Calculated properties

compound & space group & system & method & calculated band-gap energy [eV] & experimental value \\
\hline
tetragonal Ti$_2$ZrRh$_3$ & P4/mmm & - & hybrid DFT (HSE06) & 0.00 & - \\
hexagonal La$_3$RhPt$_2$Sn$_3$ & P-62m & (10-10) surface, film thickness 6.6 Å & hybrid DFT (HSE06) & 0.00 & - \\
monoclinic LiH$_3$O$_2$ & C2/m & - & HSEsol & 6.70 & - \\
monoclinic ZrWMoN$_2$ & Cc & - & PBEsol+DMFT & 0.00 & - \\
monoclinic Bi$_2$Sb$_4$SeTe$_8$ & C2/m & - & HSE06+D3(BJ) & 0.46 & - \\
B2Al3In3Sb4As4 & C2 & - & hybrid DFT (HSE06) & 0.24 & - \\
monoclinic FePSe & P2$_1$/c & (001) surface, film thickness 10.6 Å & DFT (r2SCAN) & 0.19 & - \\
tetragonal Mg$_2$ZnS$_2$Se & I4mm & - & hybrid DFT (HSE06) & 2.11 & - \\
monoclinic TaPdTe$_2$ & P2$_1$/c & sheet, 2 monolayers & rVV10 & 0.00 & - \\
rhombohedral Sc$_2$AsSe & R-3m & (11-20) surface, film thickness 7.6 Å & hybrid DFT (HSE06) & 0.00 & - \\
monoclinic Mo$_3$S$_2$Se$_4$ & Cm & sheet, 1L nanosheet & HISS & 2.01 & - \\
tetragonal CaAg$_2$Ge$_2$ & I4/mmm & - & hybrid DFT (HSE06) & 0.00 & - \\
tetragonal Fe$_2$Ni$_3$Cu & P4/mmm & - & r²SCAN+rVV10 & 0.00 & - \\
orthorhombic ordered CdS$_{0.6}$Se$_{0.4}$ & Imm2 & (100) surface, film thickness 8.4 Å & HISS & 2.86 & - \\
tetragonal CrCuAl & P4/nmm & (110) surface, film thickness 8.3 Å & hybrid DFT (HSE06) & 0.00 & - \\
cubic Pd$_4$Al & P2$_1$3 & (001) surface, film thickness 6.6 Å & HISS & 0.00 & - \\
rhombohedral OsTlO$_3$ & R-3 & (10-11) surface, film thickness 9.0 Å & HSE12s+SOC & 0.87 & - \\
rhombohedral InAu$_2$Sb & R-3m & (11-20) surface, film thickness 10.4 Å & vdW-DF3-opt2 & 0.00 & - \\
rhombohedral HfTa$_2$Nb$_2$ & R-3m & (11-20) surface, film thickness 11.7 Å & DFT-PBEsol & 0.00 & - \\
SrPt$_2$CuSi$_2$ & - & (10-10) film, ≈11-Å-thick layer with the outermost Pt substituted by Co, indices in the ordered crystal's lattice basis & hybrid DFT (HSE06) & 0.00 & - \\
SrLaCu2Sb2 & P-3m1 & (11-20) surface, 4.4 Å film & hybrid DFT (HSE06) & 0.00 & - \\
orthorhombic FeAl$_5$ & Pmma & (001) surface, film thickness 13.9 Å & r²SCAN+rVV10 & 0.00 & - \\
Mg4ZnSe5 & R3m & (11-20) surface, 6.2 Å film & N12-SX & 3.54 & - \\
Hf$_3$RuZn$_2$ & - & (110) film, around 9 angstroms thick, outermost ruthenium swapped out for osmium & DFT (r2SCAN) & 0.00 & - \\
hexagonal Sc$_6$RuP$_2$ & P-62m & (10-10) surface, film thickness 6.2 Å & DFT-PBEsol & 0.00 & - \\
tetragonal Co$_4$Ni$_5$ & I4/mmm & (100) surface, film thickness 14.7 Å & hybrid DFT (HSE06) & 0.00 & - \\
tetragonal EuFe$_2$P$_2$ & I4/mmm & (101) surface, film thickness 3.5 Å & HSEsol & 0.00 & bulk EuFe2P2 (I4/mmm): band gap = 0 eV (metallic, no gap) \\
VMoRu & P4/nmm & (100) surface, 6.0 Å film & HSEsol & 0.00 & - \\
monoclinic Sc$_2$Zr$_2$O$_7$ & C2/m & (010) surface, film thickness 4.4 Å & DFT-PBEsol & 3.49 & - \\
tetragonal BaCaPb & P4/nmm & (001) surface, film thickness 8.4 Å & N12-SX & 0.43 & - \\
rhombohedral polonium (Po) & R-3m & (0001) surface, film thickness 12.6 Å & HSE12 & 0.00 & bulk Po (β, simple rhombohedral, R-3m): band gap = 0 eV (metallic, no gap) \\
CrAlSe3 & P21/m & sheet, 1 layer & rVV10 & 0.93 & - \\